DFT results

formula & symmetry & system & functional & remark & result & lab value \\
\hline
HInO2 & Pnnm & - & PBE & doubtful: it includes the strain energy of another functional's geometry & ΔE$_f$ -1.36 eV/atom & - \\
scandium lead hafnium oxide Sc$_2$PbHfO$_6$ & R$\bar{3}$ & at 3 GPa & PBEsol+SOC & - & theoretical smallest valence-to-conduction band gap at the same k-point 2.841 eV & - \\
indium gallium aluminum phosphide In$_2$Ga$_2$AlP$_5$ & Cm & - & PBEsol & - & lattice parameter along the a axis 13.18 Å; b lattice parameter 3.964 Å; cell length c 9.727 Å; theoretical density 4.135 g/cm³; average nearest-neighbor distance 2.390 Å; angle between the a and c axes of the conventional cell 119.5 degrees & - \\
cobalt selenide CoSe & Fm$\bar{3}$m & at 3 GPa & PBE & - & bulk modulus B 139 GPa & - \\
barium iron lead oxide BaFe$_2$PbO$_6$ & P4/mmm & - & PBEsol & - & lattice parameter along the a axis 3.866 Å; cell length c 7.701 Å; theoretical density 7.968 g/cm³; average nearest-neighbor distance 2.082 Å; shortest Ba–neighbor distance in the first coordination shell 2.733 Å; distance from barium to the furthest atom in its first coordination sphere 2.759 Å & - \\
Se & P3$_1$21 & [11$\bar{2}$0] axis strained uniaxially by +1% & PET-OMAD-S+D3(BJ) (machine-learned potential) & - & cell volume per atom 22.4 Å3/atom & unstrained Se (P3121): volume 26.10 Å³/atom (diffraction) \\
Mn2Fe5 & R-3m & +4.5% uniaxial strain along [0001] & LDA & doubtful & density of states N(E) averaged over approximately E$_F$ ± 0.2 eV 1.806 states/eV per atom & - \\
fcc Co & - & - & r2SCAN & - & cell volume per atom 10.8 Å3/atom & volume 11.13 Å³/atom (diffraction) \\
zirconium aluminum carbide Zr$_2$Al$_3$C$_4$ & P6$_3$/mmc & - & MACE-MPA-0 (machine-learned potential) & - & cell volume per atom 12.1 Å3/atom & - \\
α-WO$_3$ & P4/nmm & - & r2SCAN & without LO-TO splitting & highest optical phonon frequency at Γ 1056 cm^-1 & - \\
Cu-Al compound CuAl$_3$ & Pm$\bar{3}$m & - & SCAN & - & density of states N(E) averaged over approximately E$_F$ ± 0.2 eV 0.357 states/eV per atom; mean magnitude of the group velocity on the Fermi surface 12.24 10⁵ m/s & - \\
rutile GeO2 & P42/mnm & -1% biaxial strain in the (001) plane & PBE & - & strain energy per atom 2.200 meV/atom; avg. in-plane stress (+ = tension) -3.286 GPa & - \\
ZnCdSSe & Pm & - & r2SCAN & - & orientationally averaged effective hole mass (harmonic average) 0.322 mₑ & - \\
rubidium cadmium nickel fluoride Rb$_4$CdNi$_3$F$_{12}$ & R$\bar{3}$m & - & PBE+U & - & cell volume per atom 16.3 Å3/atom & - \\
tin iodide SnI$_2$ & - & two-dimensional structure & MS2 & - & average electron effective mass 0.28 mₑ & - \\
Ba$_2$OI$_2$ & Cmmm & - & PBE & - & lattice parameter along the a axis 6.194 Å; b lattice parameter 15.10 Å; cell length c 3.905 Å; theoretical density 4.952 g/cm³; average nearest-neighbor distance 3.075 Å & - \\
bismuth telluride Bi$_2$Te$_3$ & - & two-dimensional structure & LAK & - & IP 5.63 eV & - \\
indium gallium aluminum oxide InGa$_2$AlO$_6$ & R3 & [1$\bar{1}$00] axis strained uniaxially by -0.5% & SevenNet-0 (machine-learned potential) & - & cell volume per atom 10.5 Å3/atom & - \\
lead zirconium titanium oxide Pb$_3$ZrTi$_2$O$_9$ & Cmm2 & - & PBE & - & theoretical smallest valence-to-conduction band gap at the same k-point 2.639 eV & - \\
Ag-Al compound AgAl$_3$ & P$\bar{6}$m2 & - & LDA & - & lowest zone-center optical phonon frequency (negative if imaginary) 87.30 cm^-1 & - \\
aluminum nitride AlN & - & (10$\bar{1}$0) plane strained biaxially by +1% & MS2 & - & orientationally averaged effective hole mass (harmonic average) 0.642 mₑ & - \\
TlBiGe2N4 & I-4 & - & MACE-MPA-0 (machine-learned potential) & doubtful: it relaxed to a cell whose proportions differ from the given one's by over 8% & lowest zone-center optical phonon frequency (negative if imaginary) -33.82 cm^-1 & - \\
AlBN$_2$ & P$\bar{3}$m1 & - & HSE06@PBE & - & theoretical smallest valence-to-conduction band gap at the same k-point 3.590 eV & - \\
Ge3C & P21/m & - & PET-OMAD-S (machine-learned potential) & - & cell volume per atom 17.2 Å3/atom & - \\
TiMn$_2$ Laves phase & - & (0001) plane strained biaxially by +2% & PET-OMat-S (machine-learned potential) & - & strain energy per atom 8.492 meV/atom; avg. in-plane stress (+ = tension) 5.204 GPa & - \\
manganese nickel silicide MnNi$_2$Si & P4$_2$/mmc & - & PBE & not the ground state & magnetization M 0.94 μB/atom & - \\
aluminum scandium oxide AlSc$_3$O$_6$ & R3 & [0001] axis strained uniaxially by +3% & rigid-ion Morse (force field) & - & strain energy per atom 7.606 meV/atom; stress along the uniaxial loading direction (positive for tension) 7.566 GPa & - \\
chalcopyrite LiInTe$_2$ & - & - & HSEsol & - & theoretical band gap 2.02 eV & band gap 1.46 eV (chalcopyrite) \\
scandium yttrium nitride ScYN$_2$ & P4/mmm & - & PBE & - & cell volume per atom 13.2 Å3/atom & - \\
ordered WS$_{0.5}$Se$_{1.5}$ & - & two-dimensional structure & r2SCAN & doubtful & CBM depth below vacuum 3.42 eV & - \\
Ge$_2$Sc$_2$Te$_5$ & Cm & - & PET-OMat-S (machine-learned potential) & - & cell volume per atom 29.5 Å3/atom & - \\
titanium silicide TiSi & Cmmm & (100) plane strained biaxially by +1.2% & PBE & - & cell volume per atom 14.9 Å3/atom & - \\